1. MnCr$_{2}$O$_{6}$ (P$\bar{1}$): r2SCAN+U net spin moment 0.8 μB/atom
2. Ca$_{3}$NbN$_{3}$ (Cmcm): r2SCAN meta-GGA net spin moment 0.0 μB/atom
3. LiCa$_{4}$Ge$_{3}$ (I4/mcm): r2SCAN meta-GGA crystallographic density D$_{x}$ 3.07 g/cm^3, E$_{hull}$ (compound itself excluded from the hull) 33 meV atom⁻¹, cohesive energy of the solid 3.34 eV atom⁻¹, density of states at the Fermi energy 0.76 per eV per atom
4. Ta$_{2}$I$_{7}$Br (Cm): r2SCAN+rVV10 crystallographic density D$_{x}$ 6.27 g/cm^3, cohesive energy of the solid 3.41 eV atom⁻¹
5. YGe$_{3}$ (Cmmm): r2SCAN meta-GGA formation energy -0.5 eV atom⁻¹
6. orthorhombic SmMnO$_{3}$: r2SCAN+U fit to orders, mean field mean-field Curie temperature from energy mapping 209 K
7. Y$_{3}$Co$_{5}$ (Cmcm): DFT (PBE) theoretical band-gap energy 0.0 eV
8. Fe$_{7}$Be$_{2}$ (R$\bar{3}$): r2SCAN meta-GGA formation energy 0.0 eV atom⁻¹
9. RbRuO$_{3}$ (P$\bar{6}$m2), spin-paired calculation: r2SCAN meta-GGA volume per atom 16 Å3/atom
10. La$_{4}$Co$_{3}$O$_{10}$ (Fmm2): r2SCAN+U formation energy -2.7 eV atom⁻¹
11. SrCaSi$_{2}$N$_{4}$ (P$\bar{1}$): r2SCAN meta-GGA crystallographic density D$_{x}$ 3.74 g/cm^3, E$_{hull}$ (compound itself excluded from the hull) 14 meV atom⁻¹, cohesive energy of the solid 5.45 eV atom⁻¹
12. K$_{2}$MgPdF$_{6}$ (P4/mmm): r2SCAN meta-GGA largest site-resolved magnetic moment 1.24 μ_B, magnetization 0.00 T, energy change from FM to the most stable non-FM ordering -311 meV per magnetic atom
13. NaSiAsO$_{5}$ (P1): r2SCAN meta-GGA net spin moment 0.0 μB/atom
14. Ti$_{2}$Ge$_{3}$O$_{10}$ (P1): r2SCAN meta-GGA crystallographic density D$_{x}$ 5.37 g/cm^3, cohesive energy of the solid 5.69 eV atom⁻¹
15. VMn2B3 (C2/c): r2SCAN meta-GGA net spin moment 0.7 μB/atom
16. TiTaSi (P4/nmm): r2SCAN meta-GGA crystallographic density D$_{x}$ 9.15 g/cm^3, E$_{hull}$ (compound itself excluded from the hull) 75 meV atom⁻¹, cohesive energy of the solid 6.38 eV atom⁻¹, density of states at the Fermi energy 0.43 per eV per atom
17. Rb$_{2}$As$_{3}$ (Fmmm): G0W0 from r2SCAN minimum over k of E$_{c}$(k) − E$_{v}$(k) in r2SCAN-based G0W0 1.56 eV, G₀W₀/r²SCAN gap difference E$_{g}$(direct) − E$_{g}$(fundamental) 0.02 eV
18. Cs$_{2}$CrCl$_{4}$ (Cmce): DFT (PBE) net spin moment 0.6 μB/atom
19. HoWC$_{2}$ (Pnma): DFT (PBE) G-modulus 119.6 GPa, elastic modulus (E) 302 GPa
20. double perovskite Sr$_{2}$InTaO$_{6}$: HSE06 hybrid DFT volume per atom 13 Å3/atom [expt.: volume = 13.35 Å³/atom (diffraction)]
21. InOCl (Pmmn): HSEsol volume per atom 20 Å3/atom
22. BiMnRuO$_{6}$ (P312), transition: Néel: r2SCAN linear response magnon velocity from linear response 15.2 km s⁻¹
23. AgBaYTe3 (Cmcm): DFT (PBE) theoretical direct band gap 1.06 eV
24. CaY$_{2}$V$_{2}$O$_{8}$ (P$\bar{4}$2$_{1}$m): r2SCAN+U largest site-resolved magnetic moment 0.71 μ_B, magnetization 0.00 T, energy change from FM to the most stable non-FM ordering -47.7 meV per magnetic atom